DFT results

| Formula | Space group | System | Functional | Remark | Result | lab value |
|---|---|---|---|---|---|---|
| RuRh2Al3 | P-3m1 | - | SCAN | doubtful: it includes the strain energy of another functional's geometry | formation energy -1.21 eV per atom | - |
| ordered Mg0.375Zn0.625O | Cm | Al substitutional on Zn (site 4 of 4), substitution level 1/10 | PBE | - | ΔE_sub -2.54 eV | - |
| SrHfSb2 | R-3m | neutral Hf vacancy, 28-atom cell, from the pure elements | PBEsol | - | ΔEf 3.25 eV | - |
| ZrTiO4 | P21 | - | MACE-MPA-0 (machine-learned potential) | - | volume 11.1 Å3/atom | - |
| In3NAs2 | Imm2 | (100) slab, film 8.0 angstroms in thickness | HSE03 | - | electron affinity 4.14 eV | - |
| HfSn2Se6 | C2/m | isolated sheet, 1L nanosheet | PBE+D3(BJ) | - | electron affinity 5.51 eV | - |
| BiSbSe2Te | R3m | isolated sheet, 2-layer slab | PBEsol | - | electron affinity 4.83 eV | - |
| BaGa2H2 | P-3m1 | - | r2SCAN | - | a-axis lattice constant 4.514 Å; lattice parameter c 4.957 Å | a = 4.529, c = 4.899 Å |